[DFT-PBEsol] Ge5C (space group P3m1), (11-20) surface, 3.8 Å film: E_vac − E_CBM = 4.32 eV
[DFT-HSE06] rhombohedral Ga₃P₃H₂ (space group R3m), nanosheet, 1 layer (remark: doubtful): E_vac − E_CBM = 1.78 eV
[DFT-PBE] gallium nitride (GaN), (101̄0)-oriented surface, 5.6 Å film: E_vac − E_CBM = 3.91 eV; vs observed: electron affinity = 4.06 eV ((10-10) face, scanning tunnelling spectroscopy in vacuum)
[DFT-PBEsol] monoclinic Te₈S(100) surface (space group C2), 7.4 Å film: E_vac − E_CBM = 4.06 eV